Computed values

| formula | symmetry | case | measured | theory | volume [Å³ per atom] |
|---|---|---|---|---|---|
| Ge1 Pt7 | Fm-3m | under uniaxial strain of -2% in the [110] direction | - | r2SCAN | 15.2 |
| Al5 As4 Sb1 | I-4 | - | - | PBEsol | 24.1 |
| SrGaTaO5 | C2/c | -0.75% uniaxial strain along [010] | - | r2SCAN | 13.7 |
| S1 Sn1 Te1 | Pm | 43% unlike-species pairs, Pm ordering | - | rev-vdW-DF2 | 27.3 |
| Ga4 In2 S3 Se2 Te1 | Cm | - | - | PET-OMAD-S+D3(BJ) (machine-learned potential) | 23.6 |
| β-molybdenum disilicide | P6₂22 | +1.6% biaxial strain parallel to (10-10) | unstrained MoSi2 (I4/mmm): volume = 13.42 Å³/atom (diffraction) | LDA | 13.4 |
| Ti3Pt4Bi4 | I-42m | +1% biaxial strain in the (100) plane | - | PBEsol | 22.6 |
| NiPd4Se | C2/m | - | - | MACE-MPA-0 (machine-learned potential) | 15.0 |